Calculated properties

formula	space group	system	theory	remark	result	observed
monoclinic LiAsSe₂	C2/m	(110) surface plane, 21.6 Å thick film	DFT-PBEsol	doubtful: the cells may differ in a second way, such as a distortion that only some of them made, so their differences needn't come from the stated change	surface energy σ 0.13 J/m2	-
rhombohedral ordered Mg₀.₅Zn₀.₅O	R3̄m	(112̄0) surface plane, 9.1 Å thick film	PBE0@PBE	-	computed lowest direct bandgap 3.517 eV	Mg0.5Zn0.5O (alloy, P63mc): band gap 4.5 eV (film)
hexagonal TiN (titanium nitride)	P6₃/mmc	O atom occupying a N lattice site, site fraction 1/18	DFT-PBEsol	-	unit cell dimension a 2.908 Å; cell length c 5.077 Å; ⟨dNN⟩ (dopant site, 6-fold coordination) 2.145 Å; relative variation of the volume per atom 0.075 %	-
Zr2AlN	P63/mmc	C substituting for N, 1 in 8	WC	-	near-Fermi-level density of states (DOS, window half-width ≈ 0.4 eV) 0.375 states/eV per atom	-
cubic ordered ZnSe₀.₂₅S₀.₇₅	P4̄3m	-	DFT-PBEsol	-	K0 75 GPa	-
AlN	F-43m	(110) surface, 9.3 Å film	PET-OMAD-S+D3(BJ) (machine-learned potential)	-	surface energy σ 2.85 J/m2	-
CsCl-type LiPd	-	(110) surface plane, 6.2 Å thick film	revPBE	-	surface energy σ 0.88 J/m2	-
3R-tantalum carbosulfide	-	P atom occupying a S lattice site, site fraction 1/14	PBE+D3(BJ)	-	substitution energy 1.68 eV	-
Ni12AlGaSi2	I4/mmm	-	DFT-PBEsol	doubtful	near-Fermi-level density of states (DOS, window half-width ≈ 0.4 eV) 0.715 states/eV per atom	-
monoclinic ordered ZnS₀.₆Se₀.₄	Cm	neutral Zn vacancy defect (site 5 of 5), supercell size: 30 atoms	DFT-PBE	-	computed largest eigenvalue gap in the neighborhood of the Fermi level 1.524 eV; computed gap between the highest occupied and lowest unoccupied levels 0.000 eV	-
Tc (technetium)	-	(0001)-cut slab, ca. 9 Å thick	DFT (LDA)	-	WF 4.99 eV	-
cubic Sr₂CoH₆	Fm3̄m	-	DFT-PBE	-	formation energy -0.48 eV atom⁻¹	-
orthorhombic VMnB₂	Amm2	(010) surface plane, 9.0 Å thick film	DFT-PBE	doubtful	WF 4.22 eV	-
monoclinic CrPSe₄	C2/m	isolated sheet, 2-layer-thick film	rev-vdW-DF2	-	max. atomic spin moment ms 2.808 Bohr magnetons	-
BiSbSTe₂	-	P atom occupying a Te lattice site (next to 2 Bi and 1 Sb) in a sheet, 12.5% P-doped	hybrid DFT (HSE06)	-	computed largest eigenvalue gap in the neighborhood of the Fermi level 1.043 eV; computed gap between the highest occupied and lowest unoccupied levels 0.000 eV	-
monoclinic Mo₂V₂Se₃Te₅	Pm	isolated sheet, 1 ML	RPBE	-	near-Fermi-level density of states (DOS, window half-width ≈ 0.2 eV) 0.497 states/eV per atom	-